formula  symmetry  system  expt.  method  volume [Å^3/atom]
Ruddlesden-Popper ZrBa2O4  No. 139  under 9 GPa pressure  ZrBa2O4 (I4/mmm) at ambient pressure: volume 17.16 Å³/atom (diffraction)  r2SCAN meta-GGA  15.9
Al4In2AsPSb4  No. 8  -  -  HSE06 hybrid DFT  28.5